Task: estimate the PET-OMat-S (machine-learned potential) result for B2 TiCu [Pm-3m].
Answer: longitudinal speed of sound in a polycrystal 5.206 km/s, transverse speed of sound in a polycrystal 2.412 km/s and elastic Debye temperature 331.2 K
In the lab, Cu0.5Ti0.5 (alloy, amorphous) shows a Debye temperature of 326 K (calorimetric, melt-spun ribbon, from low-temperature T^3 term, pulse calorimetry).

Q: What does SevenNet-0 (machine-learned potential) give for perovskite MoSrO3 [#221]?
A: The longitudinal speed of sound in a polycrystal is 5.728 km/s, the transverse speed of sound in a polycrystal is 2.036 km/s and the elastic Debye temperature is 288.6 K.
Measurements on it find a Debye temperature of 510 K (polycrystal, 89% dense, from elastic constants, ultrasonic pulse-echo sound speeds).

Q: What does PET-OMat-S (machine-learned potential) give for CoW2Si [#216]?
A: The longitudinal speed of sound in a polycrystal is 4.843 km/s, the transverse speed of sound in a polycrystal is 2.029 km/s and the elastic Debye temperature is 283.7 K.

Q: What does MACE-MPA-0 (machine-learned potential) give for TiP [#225]?
A: The longitudinal speed of sound in a polycrystal is 7.296 km/s, the transverse speed of sound in a polycrystal is 4.522 km/s and the elastic Debye temperature is 602.4 K.